Relaxed structures from a DFT study of Sc on Zn's site in ZnS (F-43m)

They can include metastable forms and reference structures, such as a clean host or a free molecule. Learned potentials proposed many of the starting structures, and made any amorphous part.

A periodic cell (S27ScZn26, charge +1), relaxed in r2SCAN with forces of up to 0.10 eV/Å left:
54
Lattice="-8.0852 0 8.0852 0 8.0852 8.0852 -8.0852 8.0852 0" pbc="T T T"
Zn -2.73 2.722 0.026
Zn -5.349 5.342 0.018
Zn -2.751 0.036 2.729
Zn -0.042 2.728 2.716
Zn -8.071 5.341 2.736
Zn -2.708 5.388 2.69
Zn -5.364 8.058 2.723
S -4.052 4.036 4.034
S -6.75 6.731 4.038
S -9.442 9.427 4.039
Zn -5.357 0.035 5.335
Zn -0.039 5.343 5.331
Zn -8.062 2.723 5.356
Zn -2.706 2.7 5.379
Zn -10.781 5.395 5.391
Zn -5.397 5.388 5.377
Zn -8.097 8.085 5.389
Zn -2.735 8.062 5.353
Zn -5.408 10.77 5.392
S -6.746 4.044 6.729
S -9.441 6.732 6.73
S -4.058 6.733 6.728
S -12.131 9.427 6.729
S -6.751 9.424 6.731
S -9.438 12.119 6.731
Zn -5.369 2.729 8.042
Zn -2.758 5.341 8.046
Zn -8.095 5.398 8.076
Zn -10.781 8.085 8.074
Zn -5.411 8.083 8.076
Zn -8.095 10.77 8.077
Sc -8.081 16.087 8.092
S -9.443 4.044 9.425
S -12.131 6.732 9.423
S -6.747 6.73 9.423
S -9.44 9.423 9.422
S -4.061 9.426 9.424
S -12.145 12.11 9.436
S -6.75 12.12 9.421
S -14.787 9.479 9.466
S -9.528 14.741 9.502
Zn -5.408 5.395 10.764
Zn -8.094 8.082 10.76
Zn -10.78 10.771 10.763
Zn -5.4 10.786 10.772
S -9.443 6.734 12.115
S -12.135 9.437 12.12
S -6.749 9.426 12.112
S -14.821 12.109 12.113
S -9.452 12.108 12.13
S -12.136 14.806 12.12
S -14.752 14.743 14.733
S -9.47 9.463 14.789
S -12.126 12.108 14.807

A periodic cell (S27ScZn26, charge -1), relaxed in r2SCAN with forces of up to 0.14 eV/Å left:
54
Lattice="-8.0852 0 8.0852 0 8.0852 8.0852 -8.0852 8.0852 0" pbc="T T T"
Zn -2.78 0.053 2.756
Zn -8.069 5.342 2.777
S -4.064 4.042 4.023
S -6.754 6.767 4.014
S -9.446 9.457 4.018
Zn -5.362 0.046 5.335
Zn -5.439 5.403 5.347
Zn -8.093 2.748 5.362
Zn -2.72 2.696 5.373
Zn -0.065 5.423 5.391
Zn -8.102 8.105 5.373
Zn -2.02 7.352 6.084
S -6.758 4.06 6.715
S -9.454 6.743 6.717
S -4.213 6.717 6.728
S -12.156 9.45 6.731
S -6.754 9.457 6.702
S -9.434 12.049 6.71
Zn -2.595 5.542 7.934
Sc -0.193 7.867 7.937
Zn -10.826 2.753 8.085
Zn -5.401 2.752 8.097
Zn -13.417 5.346 8.097
Zn -8.103 5.408 8.07
Zn -10.796 8.103 8.071
Zn -5.442 8.111 8.053
Zn -8.107 10.755 8.07
S -9.465 4.063 9.42
S -12.159 6.76 9.415
S -6.766 6.761 9.416
S -14.841 9.44 9.399
S -9.469 9.45 9.423
S -4.074 9.439 9.419
S -6.764 12.129 9.418
S -12.095 12.165 9.373
S -9.548 14.73 9.669
Zn -8.085 2.729 10.744
Zn -10.821 5.413 10.747
Zn -5.412 5.362 10.713
Zn -8.125 8.105 10.749
Zn -13.448 8.191 10.806
Zn -10.904 10.76 10.795
Zn -5.412 10.793 10.767
S -9.426 6.698 12.011
S -6.762 9.44 12.109
S -14.833 12.126 12.1
S -9.471 12.107 12.115
S -12.17 14.805 12.112
S -12.072 9.368 12.169
Zn -13.444 10.74 13.357
Zn -10.795 13.476 13.462
S -14.653 14.718 14.713
S -9.495 9.627 14.774
S -12.152 12.114 14.786

A periodic cell (S27ScZn26, charge -3), relaxed in r2SCAN with forces of up to 0.16 eV/Å left:
54
Lattice="-8.0852 0 8.0852 0 8.0852 8.0852 -8.0852 8.0852 0" pbc="T T T"
Zn -2.049 1.917 0.618
Zn -2.442 0.237 2.382
Zn -2.71 5.332 2.662
S -4.088 4.006 4.028
S -6.75 6.706 4.025
S -9.397 9.441 4.079
Zn -5.432 5.352 5.391
Zn -8.101 8.078 5.397
Zn -10.818 10.716 5.373
Zn -0.491 6.064 5.961
S -6.76 3.993 6.731
S -9.45 6.702 6.718
S -4.181 6.771 6.678
S -12.152 9.411 6.735
S -6.735 9.432 6.682
S -9.456 11.946 6.668
Zn -2.239 5.858 7.562
Zn -8.111 10.743 8.031
Zn -8.131 5.347 8.08
Zn -10.785 8.075 8.067
Zn -5.492 8.083 8.081
Zn -13.474 10.764 8.146
Sc -0.379 7.91 8.187
S -12.132 6.703 9.423
S -6.774 6.684 9.412
S -9.452 9.423 9.42
S -4.287 9.437 9.445
S -12.15 12.144 9.356
S -6.767 12.146 9.35
S -9.414 4.013 9.462
S -14.844 9.437 9.474
S -9.633 14.423 9.714
Zn -13.479 8.094 10.749
Zn -8.098 8.064 10.729
Zn -10.869 10.829 10.709
Zn -5.495 10.812 10.74
Zn -13.431 13.423 10.796
Zn -16.069 10.884 10.903
Zn -8.042 13.327 10.866
S -9.493 6.751 12.023
S -12.059 14.889 12.031
S -6.754 9.408 12.086
S -12.198 9.467 12.082
S -9.472 12.059 12.15
S -14.824 12.265 12.209
Zn -10.856 8.087 13.393
Zn -5.309 8.07 13.369
Zn -8.071 10.773 13.413
Zn -10.9 13.469 13.445
Zn -13.465 10.928 13.464
S -9.479 9.479 14.574
S -14.634 14.912 14.834
S -12.019 12.05 14.856
Zn -13.385 13.406 16.045

A periodic cell (S27ScZn26, charge -2, atomic moments summing to 0.6 μB), relaxed in r2SCAN with forces of up to 0.20 eV/Å left:
54
Lattice="-8.0852 0 8.0852 0 8.0852 8.0852 -8.0852 8.0852 0" pbc="T T T"
Zn -2.753 2.721 0.031
Zn -2.705 5.342 2.653
Zn -5.397 8.084 2.689
Zn -10.831 8.075 2.775
S -4.053 4.006 4.034
S -6.744 6.703 4.038
S -9.433 9.415 4.037
Zn -5.427 5.346 5.387
Zn -8.089 8.077 5.385
Zn -10.783 10.739 5.386
Zn -2.608 7.933 5.463
Zn -0.517 5.995 5.928
S -6.738 3.991 6.744
S -9.436 6.701 6.73
S -4.188 6.721 6.726
S -12.131 9.406 6.726
S -6.729 9.408 6.724
S -9.444 11.97 6.714
Zn -2.201 5.921 7.636
Sc -0.194 7.997 7.898
Zn -8.09 5.36 8.086
Zn -10.785 8.073 8.08
Zn -5.436 8.07 8.095
Zn -8.107 10.736 8.055
Zn -13.409 10.801 8.148
Zn -5.372 13.418 8.083
S -9.427 3.989 9.436
S -12.136 6.706 9.427
S -6.733 6.686 9.431
S -14.807 9.445 9.441
S -9.443 9.408 9.435
S -4.058 9.406 9.445
S -6.753 12.085 9.416
S -12.072 12.158 9.387
S -9.504 14.766 9.662
Zn -8.076 8.064 10.731
Zn -16.096 10.804 10.84
Zn -10.872 10.773 10.75
Zn -5.406 10.757 10.775
Zn -13.478 13.324 10.771
Zn -8.081 13.414 10.799
S -9.444 6.712 11.968
S -12.112 9.351 12.135
S -6.737 9.397 12.115
S -9.445 12.088 12.105
S -12.141 14.764 12.124
S -14.852 12.154 12.173
Zn -13.497 10.774 13.376
Zn -8.057 10.798 13.422
Zn -13.418 16.15 13.43
Zn -10.788 13.43 13.469
S -9.594 9.648 14.671
S -12.151 12.088 14.805
S -14.613 14.762 14.763

A periodic cell (S27ScZn26, atomic moments summing to 0.7 μB), relaxed in r2SCAN with forces of up to 0.17 eV/Å left:
54
Lattice="-8.0852 0 8.0852 0 8.0852 8.0852 -8.0852 8.0852 0" pbc="T T T"
Zn -0.032 2.729 2.715
Zn -2.703 5.393 2.689
Zn -5.372 8.077 2.708
S -4.053 4.036 4.032
S -6.75 6.73 4.024
S -9.445 9.42 4.025
Zn -2.75 8.075 5.342
Zn -2.703 2.69 5.372
Zn -5.403 5.394 5.374
Zn -0.011 5.37 5.377
Zn -8.095 8.088 5.376
Zn -5.406 10.781 5.38
S -6.752 4.038 6.718
S -9.441 6.732 6.727
S -4.056 6.725 6.728
S -12.133 9.424 6.718
S -6.747 9.423 6.727
S -9.441 12.109 6.725
Sc -8.097 0.037 8.073
Zn -5.363 2.73 8.051
Zn -2.733 5.346 8.07
Zn -8.097 5.391 8.075
Zn -10.792 8.086 8.075
Zn -5.397 8.088 8.079
Zn -8.093 10.778 8.078
Zn -2.756 10.815 8.082
Zn -5.384 13.438 8.082
S -9.452 4.037 9.42
S -12.138 6.724 9.424
S -6.75 6.731 9.422
S -9.443 9.421 9.426
S -4.052 9.424 9.433
S -12.144 12.12 9.435
S -6.747 12.109 9.432
S -14.724 9.546 9.523
S -9.542 14.735 9.48
Zn -5.408 5.392 10.771
Zn -8.094 8.085 10.775
Zn -10.788 10.783 10.764
Zn -5.4 10.77 10.781
Zn -8.095 13.462 10.771
Zn -10.813 16.149 10.794
S -9.441 6.728 12.126
S -12.143 9.442 12.11
S -6.748 9.42 12.13
S -14.832 12.127 12.126
S -9.448 12.133 12.101
S -12.137 14.798 12.12
Zn -8.095 10.812 13.426
Zn -13.46 16.15 13.443
Zn -10.784 13.475 13.466
S -9.563 9.536 14.707
S -14.74 14.734 14.747
S -12.146 12.129 14.797

A periodic cell (S27ScZn26, charge -1), relaxed in r2SCAN with forces of up to 0.13 eV/Å left:
54
Lattice="-8.0852 0 8.0852 0 8.0852 8.0852 -8.0852 8.0852 0" pbc="T T T"
Zn -2.73 2.726 0.009
Zn -5.323 5.316 0.012
Zn -2.685 5.343 2.679
Zn -2.766 0.04 2.777
Zn -8.068 5.308 2.769
S -4.051 4.009 4.035
S -6.727 6.7 4.044
S -9.421 9.409 4.032
Zn -5.321 0.028 5.33
Zn -8.075 2.716 5.362
Zn -5.406 5.346 5.399
Zn -2.729 8.043 5.355
Zn -8.084 8.075 5.387
Zn -10.799 10.716 5.367
Zn -0.509 5.913 5.925
S -6.744 3.999 6.748
S -9.436 6.713 6.731
S -4.135 6.747 6.704
S -12.132 9.403 6.742
S -6.727 9.406 6.724
S -9.457 11.927 6.711
Zn -2.219 5.858 7.643
Sc -0.146 7.852 7.955
Zn -8.085 5.382 8.086
Zn -10.78 8.073 8.086
Zn -5.428 8.066 8.088
Zn -8.104 10.718 8.064
Zn -13.42 10.8 8.139
S -9.42 3.997 9.425
S -12.123 6.698 9.441
S -6.731 6.702 9.436
S -14.824 9.41 9.417
S -9.44 9.401 9.444
S -4.061 9.419 9.428
S -6.76 12.103 9.41
S -12.085 12.177 9.36
S -9.526 14.747 9.69
Zn -8.078 8.06 10.748
Zn -10.859 10.806 10.705
Zn -13.478 8.082 10.774
Zn -16.101 10.798 10.824
Zn -5.406 10.784 10.766
Zn -13.484 13.332 10.763
S -9.466 6.742 12.039
S -12.151 9.434 12.096
S -6.741 9.416 12.112
S -9.462 12.075 12.131
S -12.149 14.785 12.111
S -14.88 12.172 12.155
Zn -13.544 10.805 13.387
Zn -10.79 13.473 13.463
S -9.522 9.521 14.741
S -14.586 14.745 14.734
S -12.129 12.081 14.79

A periodic cell (S27ScZn26, charge -1, atomic moments summing to 1.2 μB), relaxed in r2SCAN with forces of up to 0.16 eV/Å left:
54
Lattice="-8.0852 0 8.0852 0 8.0852 8.0852 -8.0852 8.0852 0" pbc="T T T"
Zn -0.014 2.693 2.702
Zn -2.703 5.383 2.689
Zn -5.371 8.064 2.734
S -4.049 4.03 4.044
S -6.753 6.715 4.038
S -9.435 9.415 4.039
Zn -2.766 8.022 5.334
Zn -5.408 5.38 5.394
Zn -8.087 8.079 5.389
Zn -10.789 10.764 5.385
Zn -8.095 13.442 5.387
S -6.746 4.025 6.737
S -9.439 6.723 6.736
S -4.059 6.702 6.745
S -12.132 9.416 6.733
S -6.738 9.425 6.737
S -9.439 12.102 6.731
Zn -5.383 2.698 8.083
Zn -8.091 5.384 8.082
Zn -10.789 8.078 8.084
Zn -5.396 8.076 8.085
Zn -8.091 10.776 8.087
Zn -2.754 10.796 8.113
Zn -5.396 13.439 8.087
Zn -10.775 13.458 8.093
S -9.442 4.027 9.431
S -12.141 6.718 9.428
S -6.744 6.72 9.435
S -9.44 9.418 9.437
S -4.055 9.406 9.447
S -12.136 12.117 9.432
S -6.744 12.106 9.443
S -9.467 14.789 9.437
S -14.722 9.491 9.537
Zn -8.089 8.077 10.782
Zn -10.777 10.789 10.782
Zn -5.395 10.76 10.787
Zn -13.482 13.467 10.782
Zn -8.106 13.476 10.761
Zn -10.771 16.133 10.779
S -9.432 6.705 12.121
S -12.134 9.443 12.115
S -6.733 9.404 12.124
S -14.831 12.111 12.122
S -9.429 12.132 12.114
S -12.123 14.803 12.121
Zn -8.069 10.79 13.437
Zn -13.477 10.784 13.474
Zn -10.781 13.462 13.472
Zn -13.462 16.138 13.463
S -9.665 9.59 14.611
S -12.14 12.127 14.819
S -14.759 14.728 14.755
Sc -8.147 8.282 16.006

A periodic cell (S27ScZn26, charge -2, atomic moments summing to 0.6 μB), relaxed in r2SCAN with forces of up to 0.20 eV/Å left:
54
Lattice="-8.0852 0 8.0852 0 8.0852 8.0852 -8.0852 8.0852 0" pbc="T T T"
Zn -2.694 5.347 2.666
Zn -5.406 8.082 2.678
Zn -10.835 8.083 2.777
S -4.051 4.006 4.037
S -6.739 6.698 4.038
S -9.428 9.414 4.031
Zn -5.414 5.352 5.396
Zn -2.692 8.005 5.384
Zn -8.085 8.08 5.381
Zn -10.791 10.718 5.38
Zn -0.505 5.983 5.949
S -6.744 3.995 6.741
S -9.437 6.71 6.73
S -4.157 6.735 6.716
S -12.141 9.401 6.732
S -6.721 9.409 6.72
S -9.447 11.935 6.701
Zn -2.175 5.904 7.633
Sc -0.149 7.922 7.948
Zn -8.086 5.371 8.086
Zn -10.787 8.077 8.085
Zn -5.425 8.069 8.091
Zn -8.109 10.729 8.055
Zn -13.413 10.806 8.143
Zn -2.729 10.788 8.096
Zn -5.353 13.406 8.086
S -9.427 3.994 9.428
S -12.133 6.702 9.434
S -6.731 6.696 9.435
S -9.443 9.407 9.444
S -4.057 9.408 9.444
S -14.808 9.451 9.441
S -6.754 12.085 9.415
S -12.078 12.176 9.37
S -9.535 14.738 9.691
Zn -8.079 8.062 10.745
Zn -10.864 10.802 10.728
Zn -16.102 10.811 10.835
Zn -5.405 10.764 10.773
Zn -13.476 13.333 10.772
Zn -8.081 13.407 10.809
S -9.458 6.728 12.001
S -12.145 9.396 12.102
S -6.738 9.405 12.116
S -9.447 12.081 12.123
S -12.146 14.775 12.123
S -14.87 12.174 12.166
Zn -13.521 10.802 13.381
Zn -8.078 10.781 13.446
Zn -13.424 16.157 13.43
Zn -10.79 13.448 13.465
S -9.574 9.574 14.691
S -12.131 12.078 14.8
S -14.582 14.738 14.751

A periodic cell (S64ScZn63, charge +1), relaxed in r2SCAN:
128
Lattice="-10.7802 0 10.7802 0 10.7802 10.7802 -10.7802 10.7802 0" pbc="T T T"
Zn -2.743 2.744 0.029
Zn -5.389 5.388 0.01
Zn -8.031 8.032 0.025
Zn -2.748 0.027 2.748
Zn -5.397 2.7 2.7
Zn -0.027 2.745 2.745
Zn -8.081 5.382 2.7
Zn -2.7 5.397 2.7
Zn -10.757 8.031 2.749
Zn -5.383 8.079 2.7
Zn -8.035 10.755 2.745
S -4.042 4.039 4.042
S -6.739 6.736 4.041
S -9.434 9.431 4.045
S -12.126 12.122 4.046
Zn -5.39 0.007 5.39
Zn -8.08 2.7 5.383
Zn -2.701 2.7 5.397
Zn -10.771 5.388 5.391
Zn -5.39 5.39 5.39
Zn -0.01 5.389 5.39
Zn -13.476 8.084 5.4
Zn -8.08 8.079 5.397
Zn -2.7 8.08 5.384
Zn -10.781 10.779 5.407
Zn -5.39 10.768 5.39
Zn -8.086 13.472 5.399
S -6.738 4.039 6.739
S -9.432 6.735 6.738
S -4.041 6.736 6.739
S -12.129 9.429 6.739
S -6.739 9.428 6.739
S -14.823 12.126 6.738
S -9.433 12.125 6.739
S -12.13 14.819 6.738
Zn -8.032 0.027 8.032
Zn -10.752 2.744 8.037
Zn -0.026 8.032 8.031
Zn -2.743 10.757 8.038
Zn -5.383 2.699 8.08
Zn -13.474 5.395 8.087
Zn -8.08 5.397 8.08
Zn -2.7 5.382 8.08
Zn -16.161 8.084 8.085
Zn -10.779 8.087 8.087
Zn -5.397 8.08 8.08
Zn -13.474 10.782 8.086
Zn -8.087 10.778 8.087
Zn -10.783 13.473 8.087
Zn -5.397 13.472 8.087
Zn -8.086 16.16 8.086
S -9.435 4.044 9.436
S -12.128 6.736 9.432
S -6.738 6.735 9.432
S -14.822 9.429 9.432
S -9.432 9.429 9.432
S -4.044 9.432 9.435
S -17.515 12.122 9.435
S -12.128 12.125 9.433
S -6.739 12.125 9.433
S -14.822 14.819 9.431
S -9.433 14.819 9.433
S -12.126 17.513 9.435
Zn -8.035 2.746 10.753
Zn -10.78 5.409 10.78
Zn -5.39 5.389 10.771
Zn -2.749 8.033 10.755
Zn -13.474 8.087 10.782
Zn -8.086 8.087 10.778
Zn -16.153 10.779 10.78
Zn -10.78 10.78 10.78
Zn -5.407 10.779 10.78
Zn -13.474 13.473 10.777
Zn -8.087 13.473 10.783
Zn -10.78 16.153 10.78
Sc -10.776 21.541 10.784
S -12.124 4.044 12.126
S -14.822 6.735 12.129
S -9.431 6.737 12.129
S -17.515 9.431 12.126
S -12.128 9.429 12.128
S -6.738 9.429 12.13
S -14.821 12.125 12.128
S -9.432 12.125 12.128
S -4.045 12.122 12.127
S -17.506 14.829 12.134
S -12.128 14.818 12.128
S -6.738 14.819 12.13
S -14.833 17.503 12.135
S -9.435 17.514 12.126
S -20.158 12.181 12.182
S -12.192 20.147 12.191
Zn -8.087 5.396 13.474
Zn -10.782 8.087 13.474
Zn -5.399 8.085 13.475
Zn -13.473 10.778 13.473
Zn -8.087 10.782 13.474
Zn -16.162 13.472 13.475
Zn -10.778 13.473 13.473
Zn -13.475 16.159 13.475
S -12.128 6.735 14.823
S -14.821 9.428 14.822
S -9.431 9.429 14.823
S -17.508 12.129 14.833
S -12.127 12.125 14.822
S -6.737 12.126 14.823
S -20.207 14.828 14.834
S -14.823 14.818 14.824
S -9.431 14.819 14.822
S -17.518 17.512 14.822
S -12.134 17.503 14.835
S -14.833 20.203 14.834
Zn -8.086 8.085 16.162
Zn -10.78 10.779 16.154
Zn -13.474 13.472 16.163
Zn -16.171 16.169 16.171
S -12.126 9.432 17.517
S -14.832 12.129 17.509
S -9.434 12.122 17.516
S -17.516 14.818 17.518
S -12.133 14.828 17.509
S -20.206 17.503 17.508
S -14.822 17.511 17.52
S -17.507 20.203 17.508
S -20.149 20.147 20.149
S -12.178 12.179 20.163
S -14.832 14.828 20.209
S -17.507 17.503 20.207

A periodic cell (S27ScZn26, charge +1), relaxed in HSE06 with forces of up to 0.22 eV/Å left:
54
Lattice="-8.0852 0 8.0852 0 8.0852 8.0852 -8.0852 8.0852 0" pbc="T T T"
Zn -2.73 2.721 0.023
Zn -5.347 5.339 0.015
Zn -2.751 0.031 2.729
Zn -0.039 2.726 2.716
Zn -8.073 5.34 2.739
Zn -2.708 5.391 2.688
Zn -5.361 8.064 2.724
S -4.052 4.038 4.034
S -6.75 6.736 4.033
S -9.44 9.423 4.037
Zn -5.357 0.033 5.337
Zn -0.037 5.344 5.334
Zn -8.065 2.72 5.357
Zn -2.706 2.698 5.378
Zn -10.781 5.394 5.39
Zn -5.399 5.391 5.376
Zn -8.097 8.085 5.391
Zn -2.733 8.058 5.353
Zn -5.407 10.768 5.388
S -6.748 4.043 6.731
S -9.442 6.732 6.73
S -4.057 6.733 6.731
S -12.132 9.425 6.731
S -6.748 9.424 6.73
S -9.441 12.121 6.732
Zn -5.372 2.724 8.046
Zn -2.755 5.345 8.049
Zn -8.095 5.401 8.076
Zn -10.78 8.085 8.076
Zn -5.412 8.084 8.078
Zn -8.095 10.769 8.075
Sc -8.087 16.113 8.083
S -9.439 4.043 9.425
S -12.137 6.734 9.422
S -6.748 6.731 9.426
S -9.441 9.426 9.422
S -4.058 9.425 9.423
S -12.141 12.11 9.434
S -6.752 12.123 9.421
S -14.8 9.46 9.456
S -9.506 14.756 9.488
Zn -5.408 5.393 10.762
Zn -8.095 8.085 10.76
Zn -10.784 10.767 10.765
Zn -5.4 10.785 10.772
S -9.438 6.732 12.116
S -12.131 9.433 12.127
S -6.748 9.425 12.114
S -14.821 12.112 12.115
S -9.454 12.104 12.13
S -12.138 14.801 12.121
S -9.467 9.453 14.793
S -12.126 12.105 14.802
S -14.766 14.756 14.752

A periodic cell (S27ScZn26, net moment 1 μB), relaxed in HSE06:
54
Lattice="-8.0852 0 8.0852 0 8.0852 8.0852 -8.0852 8.0852 0" pbc="T T T"
Zn -0.015 2.708 2.703
Zn -2.698 5.389 2.691
Zn -5.371 8.076 2.711
S -4.049 4.035 4.034
S -6.751 6.73 4.029
S -9.443 9.422 4.029
Zn -2.7 2.693 5.378
Zn -5.405 5.388 5.375
Zn -0.008 5.365 5.363
Zn -8.096 8.086 5.378
Zn -2.735 8.076 5.356
Zn -5.401 10.774 5.383
S -6.747 4.038 6.729
S -9.44 6.732 6.728
S -4.06 6.723 6.726
S -12.132 9.425 6.722
S -6.747 9.421 6.731
S -9.44 12.118 6.728
Zn -5.378 2.714 8.067
Zn -2.742 5.349 8.07
Zn -8.095 5.391 8.077
Zn -10.789 8.086 8.074
Zn -5.396 8.086 8.079
Zn -8.095 10.778 8.076
Zn -2.726 10.799 8.085
Zn -5.36 13.434 8.085
Sc -8.089 16.139 8.073
S -9.439 4.036 9.427
S -12.128 6.727 9.428
S -6.745 6.731 9.424
S -9.438 9.421 9.426
S -4.055 9.428 9.434
S -12.146 12.112 9.435
S -6.747 12.117 9.426
S -14.743 9.5 9.5
S -9.546 14.727 9.495
Zn -5.404 5.389 10.772
Zn -8.091 8.083 10.774
Zn -2.729 8.078 10.795
Zn -10.786 10.777 10.767
Zn -5.403 10.779 10.778
Zn -8.096 13.454 10.786
S -9.437 6.73 12.126
S -12.135 9.436 12.117
S -6.745 9.422 12.126
S -14.826 12.114 12.119
S -9.444 12.115 12.118
S -12.135 14.803 12.121
Zn -5.373 8.078 13.443
Zn -8.088 10.795 13.451
Zn -10.782 13.474 13.466
S -9.53 9.5 14.738
S -14.724 14.72 14.739
S -12.128 12.112 14.802

A periodic cell (S27ScZn26, charge -1), relaxed in HSE06:
54
Lattice="-8.0852 0 8.0852 0 8.0852 8.0852 -8.0852 8.0852 0" pbc="T T T"
Zn -2.724 2.717 0.014
Zn -5.32 5.316 0.018
Zn -2.689 5.342 2.683
Zn -2.763 0.038 2.778
Zn -8.063 5.312 2.771
S -4.053 4.003 4.033
S -6.724 6.707 4.045
S -9.416 9.414 4.031
Zn -5.316 0.029 5.331
Zn -2.738 8.05 5.347
Zn -8.071 2.712 5.365
Zn -5.403 5.346 5.396
Zn -8.086 8.072 5.387
Zn -10.798 10.718 5.369
Zn -0.493 5.896 5.911
S -6.74 4.003 6.748
S -9.436 6.709 6.731
S -4.134 6.749 6.703
S -12.133 9.409 6.749
S -6.727 9.408 6.723
S -9.454 11.928 6.715
Zn -2.225 5.847 7.655
Sc -0.148 7.838 7.952
Zn -8.083 5.378 8.087
Zn -10.779 8.069 8.084
Zn -5.427 8.065 8.089
Zn -8.098 10.719 8.07
Zn -13.426 10.802 8.146
S -12.078 12.195 9.35
S -9.421 4.002 9.429
S -12.122 6.704 9.443
S -6.732 6.702 9.437
S -14.844 9.397 9.4
S -9.442 9.404 9.443
S -4.06 9.415 9.429
S -6.757 12.105 9.414
S -9.509 14.761 9.684
Zn -8.079 8.061 10.748
Zn -10.863 10.809 10.699
Zn -13.485 8.085 10.765
Zn -16.098 10.802 10.819
Zn -5.41 10.776 10.763
Zn -13.486 13.335 10.762
S -9.468 6.746 12.038
S -12.157 9.438 12.093
S -6.742 9.413 12.114
S -9.464 12.071 12.127
S -12.149 14.779 12.109
S -14.894 12.19 12.162
Zn -13.552 10.81 13.383
Zn -10.792 13.465 13.463
S -9.513 9.505 14.747
S -12.131 12.074 14.79
S -14.59 14.761 14.751

A periodic cell (S27ScZn26, charge -3), relaxed in HSE06 with forces of up to 0.13 eV/Å left:
54
Lattice="-8.0852 0 8.0852 0 8.0852 8.0852 -8.0852 8.0852 0" pbc="T T T"
Zn -2.069 1.96 0.591
Zn -2.415 0.258 2.359
Zn -2.717 5.337 2.664
Zn -8.03 5.249 2.78
S -4.088 4.009 4.029
S -6.74 6.711 4.029
S -9.398 9.447 4.078
Zn -2.773 8.071 5.312
Zn -2.742 2.628 5.371
Zn -5.426 5.354 5.395
Zn -8.105 8.073 5.392
Zn -0.481 6.042 5.946
S -6.756 3.995 6.734
S -9.456 6.701 6.712
S -4.186 6.774 6.69
S -12.16 9.405 6.737
S -6.744 9.434 6.68
S -9.452 11.946 6.664
Zn -2.254 5.838 7.577
Zn -8.109 10.745 8.04
Zn -8.125 5.356 8.073
Zn -10.79 8.069 8.067
Zn -5.5 8.084 8.084
Sc -0.393 7.901 8.184
Zn -13.469 10.766 8.152
S -12.141 6.705 9.422
S -6.771 6.68 9.419
S -14.864 9.425 9.447
S -9.455 9.422 9.421
S -4.284 9.432 9.449
S -6.757 12.142 9.356
S -12.139 12.164 9.352
S -9.401 4.028 9.47
S -9.622 14.435 9.713
Zn -13.488 8.098 10.741
Zn -8.095 8.065 10.73
Zn -10.867 10.832 10.706
Zn -5.491 10.808 10.75
Zn -13.428 13.425 10.806
Zn -16.063 10.872 10.9
S -9.492 6.752 12.016
S -12.045 14.884 12.023
S -6.755 9.404 12.094
S -12.195 9.463 12.081
S -9.47 12.069 12.141
S -14.834 12.268 12.215
Zn -5.309 8.055 13.364
Zn -8.068 10.777 13.414
Zn -10.907 13.459 13.447
Zn -13.467 10.923 13.465
S -9.46 9.455 14.58
S -12.017 12.034 14.869
S -14.65 14.934 14.858
Zn -13.39 13.408 16.047

A periodic cell (S27ScZn26, charge -2, net moment 1 μB), relaxed in HSE06 with forces of up to 0.10 eV/Å left:
54
Lattice="-8.0852 0 8.0852 0 8.0852 8.0852 -8.0852 8.0852 0" pbc="T T T"
Zn -2.747 2.733 0.024
Zn -2.713 5.342 2.653
Zn -10.832 8.095 2.783
S -4.058 4.004 4.032
S -6.745 6.704 4.025
S -9.421 9.422 4.039
Zn -5.429 5.347 5.38
Zn -13.42 8.074 5.35
Zn -8.087 8.069 5.383
Zn -10.787 10.736 5.386
Zn -2.575 7.92 5.489
Zn -0.505 6.007 5.905
S -6.737 3.991 6.745
S -9.436 6.699 6.731
S -4.194 6.724 6.724
S -12.135 9.41 6.739
S -6.734 9.41 6.723
S -9.441 11.97 6.702
Zn -2.211 5.903 7.628
Sc -0.156 7.948 7.93
Zn -8.084 5.362 8.087
Zn -10.789 8.067 8.081
Zn -5.44 8.07 8.094
Zn -8.111 10.744 8.053
Zn -5.361 13.413 8.076
Zn -13.419 10.797 8.164
S -9.423 3.996 9.438
S -12.144 6.707 9.428
S -6.725 6.685 9.436
S -14.818 9.419 9.433
S -9.446 9.413 9.426
S -4.063 9.411 9.441
S -6.756 12.095 9.415
S -12.065 12.167 9.375
S -9.543 14.766 9.659
Zn -8.075 8.069 10.719
Zn -10.879 10.768 10.745
Zn -13.469 8.101 10.784
Zn -16.085 10.802 10.829
Zn -5.415 10.763 10.771
Zn -13.472 13.321 10.773
Zn -8.096 13.424 10.79
S -9.444 6.717 11.949
S -6.746 9.4 12.118
S -9.455 12.084 12.104
S -12.147 14.775 12.119
S -12.09 9.351 12.155
S -14.862 12.163 12.177
Zn -13.502 10.765 13.367
Zn -8.078 10.8 13.436
Zn -10.791 13.442 13.46
S -9.563 9.615 14.721
S -12.146 12.081 14.792
S -14.605 14.761 14.764
